Computed values

With GGA-PBEsol, we obtain for NiGe (C2/m) (+0.5% biaxial strain in the (001) plane) a volume of 13.2 Å³/atom. Measurements on unstrained NiGe (Pnma) find a volume of 13.40 Å³/atom (diffraction).